Calculations on orthorhombic platinum silicide with DFT (PBE) yield a formation energy of -0.7 eV/atom. When it is measured, the formation enthalpy is -120 kJ/mol (298.15 K). With PET-OMat-S (machine-learned potential), we obtain for CoCu (C2/m) a formation energy of 0.2 eV/atom.